{"formula": "β-Si3N4", "sg": "P63/m, no. 176", "case": "Ge_Si center, 1 in 12", "xc": "PBEsol", "lattice constant a [Å]": 7.658, "lattice parameter c [Å]": 2.925, "avg. dopant–NN distance (4 neighbors) [Å]": 1.823, "volumetric strain based on volume per atom [%]": 1.380}
{"formula": "CuAu-ordered GaP0.5As0.5", "case": "neutral V_Ga center, 32-atom cell", "xc": "PBEsol", "average outward breathing displacement of the defect's nearest neighbours [Å]": -0.262, "largest atomic shift in the host crystal [Å]": 0.386}
{"formula": "vacancy-ordered double perovskite Cs2WCl6", "sg": "Fm-3m, no. 225", "xc": "PBEsol", "volume per atom [Å³ per atom]": 28.8, "observed": "volume 29.87 Å³/atom (293 K, diffraction)"}
{"formula": "Nb2CTe", "sg": "Imm2, no. 44", "xc": "PBE", "lattice constant a [Å]": 3.209, "b [Å]": 3.330, "lattice parameter c [Å]": 12.37, "density [g/cm³]": 8.176, "mean nearest-neighbour (NN) spacing [Å]": 2.436, "smallest interatomic separation [Å]": 2.278}
{"formula": "skippenite (Bi2Se2Te)", "case": "two-dimensional (2D) nanosheet, 3 layers", "xc": "PBEsol+D3", "ionization potential (IP) [eV]": 5.49}
{"formula": "HfTiSi4", "sg": "P2/c", "xc": "PET-OMat-S (machine-learned potential)", "E_f [eV/atom]": -0.50}
{"formula": "Mg2Cd4ZnHgTe8", "sg": "Imm2, no. 44", "case": "neutral V_Mg center (site 1 of 2), 32-atom cell", "xc": "PBE", "remark": "doubtful: the moment doesn't fit the electron count, so bands are partly filled on this k-mesh", "computed max. energy gap near EF [eV]": 0.534, "computed energy of the lowest unoccupied state relative to the highest occupied state [eV]": 0.000}
{"formula": "WP", "sg": "P-6m2, no. 187", "case": "neutral P_W center, 36-atom cell, P-rich", "xc": "SevenNet-0 (machine-learned potential)", "E_form [eV]": 0.21}
{"formula": "Sr3P4", "sg": "Fdd2", "case": "(010) surface, 8.6 Å film", "xc": "r²SCAN", "mean nearest-neighbour (NN) spacing [Å]": 2.580, "separation of the film's two opposite outermost atomic planes [Å]": 7.074, "smallest interatomic separation [Å]": 2.218}
{"formula": "ordered Ga0.25Al0.75N(11-20) surface", "sg": "P3m1, no. 156", "case": "7.9 Å film", "xc": "PBE", "mean nearest-neighbour (NN) spacing [Å]": 1.859, "separation of the film's two opposite outermost atomic planes [Å]": 6.481, "smallest interatomic separation [Å]": 1.789}
{"formula": "ThAl4C4", "sg": "I4/m, no. 87", "case": "neutral Th_Al center, 27-atom cell", "xc": "r²SCAN", "electronic density of states near the Fermi level (within about 0.4 eV) [states/eV per atom]": 0.103}
{"formula": "PtSTe", "sg": "P3m1, no. 156", "xc": "r2SCAN+rVV10", "electronic density of states near the Fermi level (within about 0.4 eV) [states/eV per atom]": 0.236}